DFT results

At the PBEsol level, the (110) surface of Fe4Al3Si in P4/mmm (6.0 Å film) shows an E_vac − E_F of 4.83 eV. At the PBEsol level, tetragonal WAgCu in No. 107 shows a calculated VBM–CBM gap of 0.00 eV. According to PBEsol, monoclinic Mg₄WTe₃O₁₆ in No. 5 has an enthalpy of mixing ΔH_mix from the P2/c end members MgWO₄ and MgTeO₄ of -2.933 meV/atom. According to r2SCAN, Bi2IBr5 in P1 (remark: doubtful: it includes the strain energy of another functional's geometry) has a formation energy from the elements of -0.93 eV/atom. At the r²SCAN-L level, a nanosheet of ordered In₀.₇₅Ga₀.₂₅Te₀.₁₂₅Se₀.₈₇₅ (remark: doubtful) shows a CBM depth below vacuum of 4.10 eV. At the r2SCAN level, triclinic Y₄CTe₂ in No. 2 shows a lattice parameter along the a axis of 3.914 Å, a b lattice parameter of 6.418 Å and a unit-cell parameter c of 7.979 Å. At the r2SCAN level, a tin-for-indium substitution (site 3 of 5) in triclinic In₅Ga₂P₇ in No. 1 (site fraction 1/10) (remark: doubtful) shows a substitution energy E_sub of 1.53 eV. According to r2SCAN, the (100) surface of Hf2Ir in I4/mmm (4.9 Å film) has an E_vac − E_F of 4.06 eV. At the vdW-DF-C09 level, the (100) surface plane of orthorhombic perovskite ZnGeO₃ (film 10.1 angstroms in thickness) shows a CBM depth below vacuum of 4.84 eV. According to optPBE-vdW, trigonal TiNb₃S₈ in No. 164 has a density of states within about 0.4 eV of the Fermi energy of 0.533 states/eV per atom and an enthalpy of mixing ΔH_mix from the P3̄m1 end members TiS₂ and NbS₂ of 0.188 meV/atom. At the r2SCAN level, a hafnium-for-copper substitution in tetragonal BaCu₂O₂ in No. 141 (site fraction 1/12) shows a calculated gap between the highest occupied and lowest unoccupied levels of 0.000 eV. At the PBEsol level, the (100) surface plane of tetragonal Na₂CdTiO₄ in No. 82 (film 10.2 angstroms in thickness) shows a calculated direct gap E_g,dir of 2.423 eV. According to HSE06, tetragonal ordered Cd₀.₂₅Zn₀.₇₅S₀.₅Te₀.₅ in No. 115 has a calculated maximum gap around the Fermi energy of 1.838 eV and a calculated gap between the highest occupied and lowest unoccupied levels of 1.838 eV. According to PET-OMat-S (machine-learned potential), a zinc-for-manganese substitution in cubic HfMn₄Al in No. 216 (site fraction 1/16) has a substitution energy E_sub of 0.46 eV. At the PBEsol level, the (010) surface plane of orthorhombic Pt₅Ni in No. 65 (film 17.4 angstroms in thickness) shows a density of states within about 0.2 eV of the Fermi energy of 1.629 states/eV per atom, an electron spin polarization in an energy window around E_F of -29.29 % and a maximum spin magnetic moment on a single atom of 0.778 μB. According to HSE06, a cadmium-for-gold substitution in cubic AuCr₄GaS₈ in No. 216 (site fraction 1/4) (remark: not the ground state; doubtful) has an electron spin polarization in an energy window around E_F of -12.83 %. At the optPBE-vdW level, SrYMg4Pt2 in Pm shows a density of states within about 0.4 eV of the Fermi energy of 0.558 states/eV per atom. At the r2SCAN level, the (100) surface of BaCaTe4 in P4/nbm (6.9 Å film) shows a CBM depth below vacuum of 3.75 eV. At the PBEsol level, a neutral lithium vacancy (site 3 of 3) in monoclinic Li₂US₃ in No. 12 (supercell size: 36 atoms) shows a mean outward NN displacement Δr around the defect of 0.061 Å and a maximum host-atom displacement Δr_max of 0.079 Å. According to PBEsol, tetragonal Sc₂Zn₂Sn in No. 127 has a lowest zone-center optical phonon frequency (negative if imaginary) of 67.59 cm⁻¹. According to rVV10, an antimony-for-tin substitution (site 2 of 4) in trigonal VSn₄S₃Se₇ in No. 156 (site fraction 1/12) (remark: doubtful: the cells may differ in a second way, such as a distortion that only some of them made, so their differences needn't come from the stated change) has a net spin magnetic moment per cell of 3.198 μB. At the r2SCAN level, a neutral lutetium vacancy in hexagonal LaLuO₃ in No. 194 (supercell size: 30 atoms) shows a mean outward NN displacement Δr around the defect of 0.147 Å and a maximum host-atom displacement Δr_max of 0.234 Å. At the PBEsol level, a bismuth-for-scandium substitution (next to 3 Si and 3 Te) in rhombohedral Sc₈Si₃Te₄Se in No. 166 (site fraction 1/16) shows a substitution energy E_sub of 2.67 eV. According to PBEsol, a neutral hafnium vacancy (next to 5 Hf, 5 Pd and 5 Si) in monoclinic HfPdSi in No. 11 (pure-element reservoirs, 36-atom supercell) has an E_form of 3.68 eV. According to HSE06, the (010) surface of Ti7Rh in Immm (11.2 Å film) (remark: doubtful: it includes the strain energy of another functional's geometry) has a surface formation energy of 2.09 J/m². According to mBEEF, a gallium-for-aluminum substitution in hexagonal ScZrNi₄Al₂ in No. 187 (25% Ga doping) has a density of states within about 0.4 eV of the Fermi energy of 0.613 states/eV per atom. At the r²SCAN+SOC level, monoclinic Hf₄Zn₅GaAl₆ in No. 8 (dopants on mutually distant sites) (remark: doubtful: the average over energy may be far from the value at the Fermi level itself, and can even change the other way) shows a density of states within about 0.4 eV of the Fermi energy of 0.258 states/eV per atom. At the WC level, the (0001) surface plane of trigonal CuZnAs in No. 164 (film 7.2 angstroms in thickness) shows a calculated VBM–CBM gap of 0.00 eV. At the MS1 level, tetragonal Ag₂Cu₃ in No. 123 (remark: doubtful: it includes the strain energy of another functional's geometry) shows a formation energy from the elements of 0.06 eV/atom. According to PET-OMat-S (machine-learned potential), orthorhombic PbCdSn₂Se₄ in No. 47 has a G_Hill of 20.64 GPa, a polycrystalline Young's modulus (Hill) of 54.05 GPa, an isotropic Poisson ratio (VRH) of 0.310, a speed of sound (longitudinal, polycrystalline) of 3.361 km/s, a polycrystalline transverse sound velocity of 1.765 km/s and a Debye temperature Θ_D from the average sound velocity of 195.0 K. At the r²SCAN+rVV10 level, a nanosheet of monoclinic SnCl₂ in No. 12 (1-layer) (remark: doubtful: the cells may differ in a second way, such as a distortion that only some of them made, so their differences needn't come from the stated change) shows an IP of 6.50 eV. Experiment gives SnCl2 (Pnma) an ionisation energy of 6.6 eV (film, UPS). According to PBEsol, a (100)-oriented film of La₅Ir₂Zn₅ (≈12-Å-thick layer with the outermost La substituted by Sc, indices in the ordered crystal's lattice basis) has a density of states within about 0.2 eV of the Fermi energy of 0.871 states/eV per atom.